Simulation summary

1. Mg₃Au₂In (P4/mmm, #123): r2SCAN meta-GGA cell volume per atom 19.2 Å³/atom
2. Ba3Lu4O9 (R3): DFT (PBEsol) cell volume per atom 15.9 Å³/atom; vs expt.: volume 16.24 Å³/atom (diffraction)
3. Sr₃Al₂As₃P (C2, #5), -2.4% uniaxial strain along [100]: DFT (PBEsol) strain energy E_s 3.693 meV/atom, stress along the uniaxial loading direction (positive for tension) -1.859 GPa
4. ordered PdAl₀.₅Ga₀.₅ (P4/mmm, #123): DFT (PBEsol) cell volume per atom 14.2 Å³/atom
5. Cu₂HgSnS₄ (I-42m, #121), -0.8% uniaxial strain along [100]: HSE06 hybrid DFT computed E_g (direct) 0.823 eV, strain energy E_s 0.204 meV/atom, stress along the uniaxial loading direction (positive for tension) -0.365 GPa; vs expt.: unstrained Cu2HgSnS4 (I-42m): optical gap 0.9 eV (at an unstated temperature)
6. Mo₅S₂Se₆Te₂ (P3m1, #156), on the lattice of Hf5S2Se6Te2: DFT-LDA near-Fermi-level density of states (DOS, window half-width ≈ 0.4 eV) 1.157 states/eV per atom, spin polarization around the Fermi energy 2.00 %, maximum site-projected spin moment 0.969 μ_B
7. Ca₄Mg₄SnGe₃ (I4mm, #107): DFT-LDA mixing energy relative to CaMgSn and CaMgGe in the P4/nmm structure 9.805 meV/atom
8. Mg₂GaSi (Amm2, #38): r²SCAN-L cell volume per atom 18.9 Å³/atom
9. B2 RhIn, +0.8% biaxial strain in the (110) plane: HSE06 hybrid DFT cell volume per atom 16.5 Å³/atom; vs expt.: unstrained RhIn (Pm-3m): volume 16.32 Å³/atom (diffraction)
10. TiZr₂S₃Se₃ (P3m1, #156), on the lattice of HfZr2S3Se3: r²SCAN+D3(BJ) mean NN distance 2.575 angstrom, ⟨d_NN⟩ (Ti site, 6-fold coordination) 2.542 angstrom
11. Zn4Cu (I4/mmm): HSE06 hybrid DFT frequency of the lowest Γ-point optical mode (negative values denote imaginary frequencies) 68.70 1/cm
12. Ta3Ir5 (Amm2), at 12 GPa: OFR2 near-Fermi-level density of states (DOS, window half-width ≈ 0.2 eV) 0.538 states/eV per atom
13. Be2Ta (P6/mmm): HSE06 hybrid DFT near-Fermi-level density of states (DOS, window half-width ≈ 0.2 eV) 0.244 states/eV per atom, mean Fermi velocity ⟨v_F⟩ 6.958 10⁵ m/s
14. Ba₄Se₂BrCl₃ (Cm, #8): DFT (PBEsol) cell volume per atom 33.6 Å³/atom
15. V₂Cu₂C (R-3m, #166): PET-OMat-S (machine-learned potential) G_H 76.81 GPa, VRH Young's modulus 197.6 GPa, c11 270.2 GPa, c12 88.11 GPa, c13 103.3 GPa, c33 258.4 GPa
16. Zr₄CuZn (P4/mmm, #123): DFT (PBEsol) bulk modulus B_0 113 GPa